Calculated properties

compound; space group; system; theory; remark; result; experiment
CsAu2AsS4; I222, No. 23; Mössbauer signal from 197Au nuclei; r2SCAN+rVV10; -; "gold quadrupole splitting Δ -5.22 mm/s; principal EFG component V_zz at the Au site -48.7 ×10²¹ V/m²; asymmetry parameter of the electric field gradient at Au 0.25"; -
PdPtAgZn; P4mm, No. 99; -; r²SCAN; -; "principal EFG component V_zz at the Pt site 8.28 ×10²¹ V/m²; asymmetry parameter of the electric field gradient at Pt 0.00"; -
Ba5NbN4F2; Amm2, No. 38; -; r²SCAN; -; energy separation to the next valence band of the same spin 1.50 eV; -
CrNi5Pt2; Pbam, No. 55; -; r²SCAN; -; "ΔE_hull 53 meV/atom; electronic density of states at the Fermi level N(E_F) 1.08 per eV per atom; band-structure Sommerfeld coefficient γ_band 20.40 mJ/(mol K²); ρ 12.54 g/cm^3; E_form (SOC) -0.109 eV atom⁻¹"; -
Li2TaO3; Immm, No. 71; -; r²SCAN; -; T_lum (film thickness 10 nm) 86 %; -
Y2Co2Ni15; R-3m, No. 166; -; r2SCAN + SOC; -; "magnetic anisotropy constant K 0.27 MJ/m³; magnetic anisotropy ΔE 0.023 meV per magnetic atom; anisotropy field B_a 1.2 T; magnetic hardness parameter 1.03; BH_max limit 64 kJ/m³"; -
VN/Ge (110) interface; -; -; r²SCAN; -; specific interfacial energy 1.63 J m-2; -
Rb2Mn3O4; C2/c, No. 15; -; r2SCAN + SOC; -; magnetic anisotropy constant K 0.036 MJ/m³; -
Na3Cd2AsO6; C2/m; V on Cd's site; r2SCAN with HSE06 band edges; -; classical barrier height E_b for radiationless electron capture at defect charge +2 0.07 eV; -
Ba2InGaO5; Imma, No. 74; Mg-for-In substitution (MgIn), at the chemical potential limit most favorable to the defect; r2SCAN with HSE06 band edges; -; formation energy with the Fermi level at midgap 0.24 eV; -
CaZrIrO6; P-31c; -; r²SCAN; -; "principal EFG component V_zz at the Ir site 0.72 ×10²¹ V/m²; asymmetry parameter of the electric field gradient at Ir 0.26; Ir quadrupolar coupling constant C_Q (absolute value) 14.3 MHz; highest pure quadrupole resonance frequency of iridium 7.22 MHz"; -
Rb2Cu2TiS4; P42/mcm, No. 132; geometry: r2SCAN; G0W0 and the Bethe-Salpeter equation, for the lowest exciton, which may be dark or indirect; estimated for the indirect exciton, with the direct one at 2.73 eV; calculated optical band gap 2.46 eV; band gap 2.19 eV (optical absorption)